PBE+D3(BJ) gives 1T-SnSe2 (P-3m1) (remark: without LO-TO splitting) a top zone-centre optical mode of 240 cm⁻¹.
PBE0 gives wurtzite AlAs (P63mc) (-3% biaxial strain in the (10-10) plane) a theoretical E_g^dir of 2.811 eV. In the lab, unstrained AlAs (zincblende, F-43m) shows a smallest direct gap of 3.0 eV.
GGA-PBE predicts that MgZn5O6 (Cm, monoclinic) (+2.4% uniaxial strain along [001]) has a distance from oxygen to the furthest atom in its first coordination sphere of 2.023 Å and an average lateral strain of -0.858 %.
PET-OMAD-S (machine-learned potential) gives W3Mo4 (R3m, rhombohedral) (-0.75% uniaxial strain along [0001]) an average volume per atom of 15.5 Å³ per atom.
GGA-PBEsol predicts that HfSn3Se8 (I-42m, tetragonal) (-0.75% biaxial strain in the (001) plane) has an average volume per atom of 24.8 Å³ per atom.
GGA-PBE predicts that NaLaZr2O6 (Pmm2) (at 6 GPa) has a distance from lanthanum to the furthest atom in its first coordination sphere of 2.725 Å and a relative volume variation of -4.250 %.
GGA-PBEsol predicts that VO2 (Fm-3m, cubic) has an average volume per atom of 8.6 Å³ per atom. Experiment gives VO2 (P21/c) a volume of 9.79 Å³/atom (diffraction).
PBE+U predicts that TlCdVF7 (Cmcm, orthorhombic) has a max. atomic spin moment m_s of 1.010 μ_B.
r²SCAN gives Sr2HfTiO6 (Pmm2, orthorhombic) (+3% biaxial strain in the (001) plane) a mean in-plane stress σ_∥ (positive = tensile) of 10.14 GPa.
GLLB-SC gives ScCu2InO4 (C2/m, monoclinic) (-1% biaxial strain in the (001) plane) (remark: doubtful) a hole eff. mass (directional harmonic avg.) of 3.021 m_0.
PET-OMat-S (machine-learned potential) gives FeIr2Ni (P-6m2) a C44 of 87.43 GPa, a ν (Hill average) of 0.314, a longitudinal sound velocity v_l (polycrystalline) of 5.243 km s⁻¹, a speed of sound (shear waves, polycrystal) of 2.732 km s⁻¹ and an elastic-constant Debye temperature T_D of 389.2 K.
rev-vdW-DF2 gives CuSb4AlTe8 (C2/m, monoclinic) (-1% uniaxial strain along [010]) a distance from antimony to the furthest atom in its first coordination sphere of 3.319 Å and an average lateral strain of 0.317 %.